Computed values

- Sc$_2$AgAl (space group P4/mmm, No. 123): hybrid DFT (HSE06) V/N 19.9 Å³ per atom
- HgCdSn$_2$Sb$_4$ (space group I-4, No. 82): PET-OMat-S (machine-learned potential) V/N 36.4 Å³ per atom
- ZnCd$_3$SSe$_2$Te (space group Cm, No. 8), +1% uniaxial strain along [010]: hybrid DFT (HSE06) V/N 28.0 Å³ per atom
- wurtzite aluminum monophosphide, +2% biaxial strain in the (0001) plane: DFT-LDA V/N 20.6 Å³ per atom
- CsCl-type iron monosilicide: N12-SX V/N 10.0 Å³ per atom
- PdCuO2 (space group R-3m): TM V/N 11.1 Å³ per atom
- ZrNbMo (space group Imma): SevenNet-0 (machine-learned potential) V/N 19.5 Å³ per atom
- In$_2$TeS$_4$ (space group C2/m, No. 12), -2.25% biaxial strain in the (001) plane: HSE06+D3 V/N 26.7 Å³ per atom
- ordered Ge$_{0.5}$Si$_{0.5}$O$_2$ (space group Cmmm, No. 65): PET-OMat-S+D3(BJ) (machine-learned potential) V/N 8.7 Å³ per atom
- Sr$_2$NiCuSb$_2$ (space group P-6m2, No. 187), -1.2% biaxial strain in the (0001) plane: DFT-LDA V/N 23.6 Å³ per atom
- TiNbRu4Rh2Al4 (space group C2/m): DFT (PBEsol) V/N 13.8 Å³ per atom
- KHO (space group Cmc21): DFT-LDA V/N 12.2 Å³ per atom; vs measured: KHO (P21/c): volume = 14.04 Å³/atom (diffraction)
- Cd$_2$HgZnS$_4$ (space group P3m1, No. 156): HISS V/N 23.7 Å³ per atom
- ZrRuCuZn (space group Pmmm, No. 47): HISS V/N 15.0 Å³ per atom
- WMo$_2$O$_8$ (space group P-3m1, No. 164), -1.5% biaxial strain in the (0001) plane: r2SCAN+rVV10 V/N 15.0 Å³ per atom
- CaSnSe$_2$ (space group P4/mmm, No. 123): PET-OMAD-S (machine-learned potential) V/N 25.9 Å³ per atom
- SrMgCdH$_6$ (space group P312, No. 149): SCAN+rVV10 V/N 13.3 Å³ per atom
- KNa$_2$VSe$_4$ (space group I-42m, No. 121): r2SCAN+D3(BJ) V/N 28.4 Å³ per atom
- Ca$_3$AsClBr$_2$ (space group P4/mmm, No. 123): MS2 V/N 29.0 Å³ per atom
- tetragonal BaTiO3 (space group P4mm): hybrid DFT (HSE06) V/N 12.9 Å³ per atom; vs measured: volume = 12.85 Å³/atom (diffraction)
- ScNb$_3$ (space group P6$_3$/mmc, No. 194): DFT (r2SCAN) V/N 19.8 Å³ per atom
- orthorhombic tridymite (SiO2) (space group C2221), -1% uniaxial strain along [001]: DFT (r2SCAN) V/N 14.7 Å³ per atom; vs measured: unstrained SiO2 (C2221): volume = 15.08 Å³/atom (diffraction)
- KNaLi$_2$S$_2$ (space group P4mm, No. 99): WC V/N 19.6 Å³ per atom
- MgZn$_3$Zr$_4$Rh$_4$ (space group I4mm, No. 107), -0.8% uniaxial strain along [001]: DFT (PBEsol) V/N 16.3 Å³ per atom